LDA predicts that orthorhombic ZnSnCd2O4 (Pmm2) has an average volume per atom of 15.0 Å3/atom.
HSE06@PBE gives CdCl2 (R-3m) (-1.5% uniaxial strain along [1-100]) a calculated bandgap of 4.75 eV. In experiments on unstrained CdCl2 (R-3m), the band gap is 6.4 eV (single crystal, near-normal-incidence reflectance).